Calculated properties

| compound | space group | system | functional | remark | result | experiment |
|---|---|---|---|---|---|---|
| Cr1 N1 Ru2 Zn1 | P4/mmm, tetragonal | - | LDA | - | mean density of states in a window of roughly ±0.2 eV centred on E_F 0.788 states/eV per atom; DOS spin polarization near E_F 27.27 %; largest local magnetic moment (spin contribution) 1.578 μB | - |
| ordered K₀.₅Rb₂.₅CuBr₂ | C2/m, monoclinic | - | DD-PBE0+SOC | - | calculated energy gap 3.59 eV | - |
| Pt1 Ru2 Ti1 | P4/mmm, tetragonal | - | vdW-DF-C09 | doubtful: it includes the strain energy of another functional's geometry | formation energy per atom -0.50 eV per atom | - |
| Mn3 Se2 Sn2 | R3̄m, rhombohedral | AFM, alternating (0001) planes | MS0 | - | magnetic moment 0.00 μ_B/atom | - |
| Mo5 Pd1 | P4/mmm, tetragonal | - | EAM (force field) | - | cell volume per atom 15.8 Å³ per atom | - |
| Al2 Mo4 Nb3 | P3̄m1, trigonal | under uniaxial strain of -4.5% in the [11̄00] direction, other dimensions fixed | GGA-PBEsol | - | mean density of states in a window of roughly ±0.2 eV centred on E_F 0.655 states/eV per atom; strain energy E_s 32.99 meV per atom; uniaxial stress (tension positive) -15.38 GPa | - |
| Ge1 Pt1 Zr1 | Pnma, orthorhombic | - | r²SCAN | - | unit cell dimension a 6.694 Å; unit cell dimension b 3.988 Å; cell parameter along the c axis 7.698 Å; D_calc 11.60 g/cm^3; mean nearest-neighbour distance 2.617 Å; shortest bond length from Ge to its first coordination sphere 2.533 Å | a = 6.658, b = 3.975, c = 7.665 Å (powder XRD, on the paper's own axes) |
| Au1 C2 Ge1 Hf4 | P6̄m2, hexagonal | - | HSE | - | bulk modulus B 167 GPa | - |
| Be1 Se2 Te2 Zn3 | Pmm2, orthorhombic | - | WC | doubtful: it includes the strain energy of another functional's geometry | formation energy per atom -0.50 eV per atom | - |
| Mg2 O6 Sc1 V1 | R3, rhombohedral | - | evGW0@r2SCAN | - | calculated smallest valence-to-conduction band gap at the same k-point 4.860 eV | - |
| lanthanum aluminum germanide | P6̄m2, hexagonal | - | WC | - | mean density of states in a window of roughly ±0.2 eV centred on E_F 0.194 states/eV per atom; Fermi-surface average of v_F 3.443 10⁵ m/s | - |
| RuCo2CuAl4 | I4/mmm | +1.5% biaxial strain in the (001) plane | r²SCAN | - | cell volume per atom 12.3 Å³ per atom | - |
| ordered Ba₀.₅Sr₀.₅HfO₃ | I4̄2m, tetragonal | - | r²SCAN | - | formation energy per atom -3.74 eV per atom | - |
| Ru6In5Sn | Cmmm | -1% biaxial strain in the (001) plane | r²SCAN | - | maximum distance from Sn to its first-shell neighbors 2.740 Å; ε_zz (z normal to the (001) plane) 1.079 % | - |
| As4 Ir1 Rh3 Zr4 | P4̄3m, cubic | - | HSE | - | calculated energy gap 1.68 eV | - |
| Ag10 Au1 Pt1 | Cm, monoclinic | [010] axis strained uniaxially by -0.8% | LDA | - | mean density of states in a window of roughly ±0.4 eV centred on E_F 0.291 states/eV per atom | - |
| Hf1 Mo2 Se4 Te2 | P3m1, trigonal | - | r2SCAN+rVV10 | - | D_calc 7.112 g/cm^3; mean nearest-neighbour distance 2.646 Å; unit cell dimension a 3.504 Å; cell parameter along the c axis 20.68 Å; mean distance d_avg of the 6 nearest atoms from the Hf site 2.644 Å | - |
| Co5PdAl6 | Cmmm | +1% uniaxial strain along [010] | PET-OMat-S (machine-learned potential) | - | strain energy E_s 0.596 meV per atom; uniaxial stress (tension positive) 1.646 GPa | - |
| Ge1 Mn1 O4 | C2/m, monoclinic | - | rVV10 | doubtful | conduction-band effective mass 0.78 m₀ | - |
| NaAl2S3I | Cm | on the lattice of AgAl2S3I | TASK | doubtful | harmonic mean of the directional hole effective masses 0.819 m₀ | - |
| Rb2 S4 Sr1 Zn2 | C2/m, monoclinic | constrained to the Rb₂CaZn₂S₄ lattice | SevenNet-0 (machine-learned potential) | - | Voigt–Reuss–Hill shear modulus 15.40 GPa; Hill Young's modulus E_H 39.99 GPa; Poisson's ratio (Voigt–Reuss–Hill average) 0.298; longitudinal wave velocity of the polycrystalline aggregate 3.811 km/s; aggregate shear-wave velocity V_S 2.043 km/s; elastic Debye temperature θ_D 229.7 K | - |
| tungsten | Pm3̄n, cubic | - | GGA-PBEsol | - | cell volume per atom 15.9 Å³ per atom | volume 16.42 Å³/atom (diffraction) |
| 4H-silicon carbide | - | strained +1.5% in shear between [11̄00] and [112̄0] | r²SCAN | - | harmonic mean of the directional hole effective masses 0.698 m₀; strain energy E_s 1.519 meV per atom; shearing stress 3.143 GPa | unstrained SiC (4H, P63mc): hole mass 1 m_e (density-of-states) |
| Ca2 In4 O9 Sr1 | R32, rhombohedral | - | HSE | - | calculated energy gap 3.06 eV | - |